DFT results

Calculations on the (20-23) surface of CaIn2 in P63/mmc with r²SCAN+rVV10 yield a work function of 3.78 eV.
With DFT (r2SCAN), we obtain for tetragonal FeCeSi in P4/nmm a formation energy of -0.47 eV per atom.
As measured, In5CuTe8 (alloy, I-42m) has a band gap of 0.94 eV (UV-vis absorption). Calculations on monoclinic In₅CuTe₈ in C2 with hybrid DFT (HSE06) yield a calculated band gap of 0.99 eV.
With an optimally tuned hybrid with spin-orbit coupling, we obtain for hexagonal Be₃BaO₄ in P6̄2c a calculated band gap of 7.12 eV.
Calculations on LiNiCoS4 in Imma (no spin) with DFT (r2SCAN) yield a volume of 15.9 Å³ per atom.
Calculations on chalcopyrite SnBeAs₂ with r²SCAN+rVV10, averaged at 300 K yield a mean hole mass of 0.31 mₑ.
With DFT (r2SCAN), we obtain for tetragonal HfGeO₄ in I4₁/a (face: (0 0 1)) a surface energy of the lowest termination of (001) of 1.19 J/m².
Calculations on trigonal ZrMg₂N₂ in P3̄m1 with r²SCAN+rVV10 yield a shear modulus of 63 GPa and a Young's modulus of 161 GPa.
Calculations on tetragonal UK₂O₄ in I4/mmm with DFT (r2SCAN) yield a shear modulus of 31 GPa and a Young's modulus of 80 GPa.
Calculations on rhombohedral SnLiCl₃ in R3c with r²SCAN+rVV10 yield a depth of the self-trapped hole's level of 2.19 eV and a hole self-trapping energy of 1.004 eV.
Calculations on a neutral Si vacancy in Ag2MgSiTe4 in I-42m with DFT (r2SCAN) yield a change of the net moment by a vacancy of 0.00 μB.
With r²SCAN+rVV10, we obtain for orthorhombic Y₄GeTe₃ in Cmmm a formation energy of -1.54 eV per atom.
Calculations on trigonal Zr₂Y₃N₄ in P3̄m1 with DFT (r2SCAN) yield a bulk modulus of 150 GPa.
Calculations on trigonal Bi₂Se in P3̄m1 with r²SCAN+D4 yield an elongation of the equilibrium shape of 1, a flatness of the equilibrium shape of 2.27, a share of the equilibrium shape on its main form of face of 54 %, a mean surface energy of the equilibrium shape of 0.33 J/m², a formation energy of a 5 nm particle of -0.135 eV per atom and a sphericity of the equilibrium shape of 0.78.
Calculations on orthorhombic GaBaN in Cmcm with DFT (r2SCAN) yield a formation energy of -0.64 eV per atom.
Calculations on rhombohedral GaTmTe₂ in R3̄m with r²SCAN+rVV10 (remark: 4f moments left out) yield a net magnetic moment of 0.00 μB per atom.
With DFT (r2SCAN), we obtain for Mn2Ag3 in P4/m a bulk modulus of 97 GPa.
With DFT (r2SCAN), we obtain for monoclinic WCrO₄ in C2/m a largest atomic moment of 2.34 μB, a magnetisation of 0.00 T and a lead of parallel spins over the best other order of -38 meV per magnetic atom.
With DFT (r2SCAN), we obtain for orthorhombic Zr₂Ge₃ in Fmmm a formation energy of -0.66 eV per atom.
With DFT (r2SCAN), we obtain for trigonal Zr₂ScC₂N in P3̄m1 (spin-restricted) a volume of 12.7 Å³ per atom.
Calculations on monoclinic TiGdO₃Cl in C2/m with r²SCAN+U yield a volume of 15.3 Å³ per atom.
With DFT (r2SCAN), we obtain for NaAlP2S6 in Fdd2 a density-of-states mass of the electrons of 1.44 mₑ, a density-of-states mass of the holes of 8.12 mₑ, an electrons' least distance to the next band, among the states near their edge of 0.69 eV, an electron mass in the lightest direction of 0.38 mₑ, an electron mass in the heaviest direction of 3.17 mₑ and a distance from the electrons' edge to the other spin's of 0.00 eV.
Calculations on Mn2HfS6 in P-3m1 with r²SCAN+rVV10 yield a formation energy of -1.10 eV per atom.
With DFT (r2SCAN), we obtain for the (2 1 1) facet of A15 Ta₃Sb (remark: on (211), with the saddle 0.45 eV below the gas) a barrier to splitting gaseous H2 in r2SCAN of 0 eV.